Formula & Symmetry & Case & measured & Functional & Remark & Result \\
\hline
NiCuSb₂ & P-3m1 & -1% biaxial strain in the (11-20) plane & - & DFT-r2SCAN & without LO-TO splitting & top zone-centre optical mode 240 cm⁻¹ \\
Ca₄HgO₅ & I4/m & - & - & DFT-HSE06 & - & ΔH_f -2.44 eV per atom \\
Si2Te & Cmcm & at 2 GPa & - & rVV10 & without LO-TO splitting & top zone-centre optical mode 484 cm⁻¹ \\
HfTi₂Te₆ & P-31m & - & - & rVV10 & - & density of states N(E) averaged over approximately E_F ± 0.2 eV 0.502 states/eV per atom \\
InGaAl₂Sb₄ & P-4m2 & - & - & SCAN & - & ΔH_f -0.17 eV per atom \\
Ca4OS3 & Pmn21 & +3.6% shear strain between [100] and [010] & - & DFT-PBEsol & - & energy relative to the unstrained structure 0.198 meV per atom; σ_shear 0.065 GPa \\
CoAuBi₃ & P2₁/m & - & - & DFT-r2SCAN & - & density of states N(E) averaged over approximately E_F ± 0.2 eV 0.557 states/eV per atom \\
HfZr₃In₂ & P-3m1 & - & - & HSEsol & - & mean atomic volume 21.5 Å³/atom \\
MoNiAl₂ & Fm-3m & +3% biaxial strain in the (001) plane & - & EAM (force field) & - & mean atomic volume 15.1 Å³/atom \\
Pt₃Cd & P4/mmm & - & - & DFT-HSE06 & - & calculated electronic band gap 0.00 eV \\
Sn₂CdO₂Cl₂ & C2/m & on the lattice of Sn2ZnO2Cl2 & - & rVV10 & - & calculated electronic band gap 1.87 eV \\
Mg2GaBiO6 & R3 & -3% biaxial strain in the (10-10) plane & - & DFT-r2SCAN & - & lattice constant c 13.53 angstrom; density ρ 6.671 g/cc; mean nearest-neighbour distance 1.970 angstrom; minimum first-shell coordination distance d_min of Mg 1.974 angstrom; longest Mg–neighbour distance in the first coordination sphere 2.162 angstrom; strain perpendicular to the (10-10) plane 2.401 % \\
CdSnPAs & I2₁2₁2₁ & - & - & PET-MAD-S 1.6 (machine-learned potential) & without LO-TO splitting & top zone-centre optical mode 316 cm⁻¹ \\
ZrNb₂CN₂ & Imm2 & - & - & PET-OMat-S (machine-learned potential) & - & mean atomic volume 11.6 Å³/atom \\
Ca₂La₄Mn₂ON & I4/mmm & - & - & PBEsol+SOC & - & density of states N(E) averaged over approximately E_F ± 0.2 eV 1.104 states/eV per atom; maximum local spin moment 3.944 μ_B; maximum magnitude of the site-projected orbital moment 0.011 μ_B \\
MoHf₂S₆ & R-3 & - & - & rVV10 & without LO-TO splitting & top zone-centre optical mode 329 cm⁻¹ \\
L12 TiIr₃ & - & -2% biaxial strain in the (111) plane & unstrained TiIr3 (Pm-3m): volume 14.21 Å³/atom (diffraction) & MACE-MPA-0 (machine-learned potential) & - & mean atomic volume 14.2 Å³/atom \\
Mg₄Cl₃FAt₄ & I-42m & - & - & BEEF-vdW & - & mean atomic volume 30.3 Å³/atom \\
Nb₆MoRh & Cmmm & - & - & HISS & - & density of states N(E) averaged over approximately E_F ± 0.2 eV 0.524 states/eV per atom \\
NbIr3 & Pm-3m & +1% uniaxial strain along [111] & - & SCAN & - & density of states N(E) averaged over approximately E_F ± 0.2 eV 0.335 states/eV per atom; Fermi velocity averaged over the Fermi surface 6.542 10⁵ m/s; energy relative to the unstrained structure 2.961 meV per atom; applied uniaxial stress (σ > 0 for tension) 6.679 GPa \\
NaBa2TaO5 & Immm & - & - & DD-RSH-CAM & - & calculated E_g (direct) 5.750 eV \\
Na2LiPSe4 & I-4 & - & - & DFT (LDA) & without LO-TO splitting & top zone-centre optical mode 414 cm⁻¹ \\
Hf₂ZrSnS₈ & C2/m & - & - & SOGGA & - & calculated electronic band gap 0.00 eV \\
BeTe & F-43m & -0.75% uniaxial strain along [110] & BeTe (F-43m): highest zone-centre phonon 461 cm⁻¹ (film, Raman scattering) & DFT-PBEsol & without LO-TO splitting & top zone-centre optical mode 478 cm⁻¹ \\
iridium monoboride & Pnma & - & - & DFT (LDA) & - & density of states N(E) averaged over approximately E_F ± 0.2 eV 0.118 states/eV per atom; relative energy vs. the P4/nmm polymorph -9.38 meV per atom \\
La3Zn2 & I4/mmm & - & - & DFT-r2SCAN & - & density of states N(E) averaged over approximately E_F ± 0.4 eV 0.991 states/eV per atom \\
BeCu2Cl4 & I-42m & - & - & HSE03 & - & calculated E_g (direct) 3.697 eV \\
gallium niobate & C2/m & - & GaNbO4 (C2): volume 12.59 Å³/atom (diffraction) & DFT-PBEsol & - & mean atomic volume 12.4 Å³/atom \\
TiMo3B4 & Pmm2 & - & - & PET-OMAD-S (machine-learned potential) & - & B_0 263 GPa \\
Cs₂SnBr₂Cl₂I₂ & Fmmm & - & - & DFT-HSE06 & - & calculated electronic band gap 1.95 eV \\
BaFe₂C₂ & I4/mmm & - & - & AM05 & - & minimum optical phonon frequency ω_min at the Γ point (imaginary modes negative) 95.50 cm⁻¹ \\
B₂NP & Pmn2₁ & -2.25% uniaxial strain along [010] & - & PET-OMat-S (machine-learned potential) & - & orientation-averaged phonon thermal conductivity at 300 K 63.53 W/(m K); κ_l,avg (300 K, no isotope scattering) 66.90 W/(m K) \\